Crystal & Symmetry & System & experiment & Method & Result \\
\hline
CsSrI3 & #221 & - & - & AM05 & bulk modulus B 17 GPa \\
ordered MgBr1.5I0.5 & #156 & - & - & PBE+D3(BJ) & electron effective mass 0.29 m₀ \\
ordered Mg0.5Hg0.5F2 & #65 & +1.6% (100) biaxial strain, out-of-plane dimension fixed & - & PBE & lowest zone-centre optic mode frequency (negative when imaginary) 51.32 cm^-1; ε∞ (isotropic average) 2.658 \\
BaPt2S3 & #92 & (001)-plane biaxial strain: +1.6% & - & HSE06@PBE & theoretical lowest direct band-gap energy E_dir 2.267 eV \\
1T-HfS2 & P-3m1 & - & bulk modulus = 31.9 GPa & optB88-vdW & bulk modulus B 40 GPa \\
TiWCo4 & #216 & - & - & PET-OMat-S (machine-learned potential) & atomic volume 12.1 Å3/atom \\
Zn3PbSn2P6 & P-4m2 & -2.4% biaxial strain in the (100) plane & - & SevenNet-l3i5 (machine-learned potential) & E(ε) − E(0) 9.776 meV per atom; mean biaxial stress (tension positive) -2.746 GPa \\
diamond-cubic Ge & - & - & volume = 22.63 Å³/atom (298 K, diffraction) & PBE & atomic volume 24.0 Å3/atom \\
ordered Hf0.5Zr0.5SiO4 & #21 & ε_[100] = -0.5%, uniaxial & - & PBE & maximum distance from Zr to its first-shell neighbors 2.190 Å; mean strain normal to the load axis 0.167 % \\
Hf2NbC2N & #156 & - & - & AM05 & atomic volume 11.6 Å3/atom \\
VCoSi & #62 & [001], [010] shear strain component = +2.25% & - & PET-OMAD-S (machine-learned potential) & E(ε) − E(0) 2.070 meV per atom; shear stress 2.525 GPa \\
Ge4Sn2S4TeSe & #38 & - & - & PET-OMAD-S (machine-learned potential) & lowest zone-centre optic mode frequency (negative when imaginary) -141.6 cm^-1 \\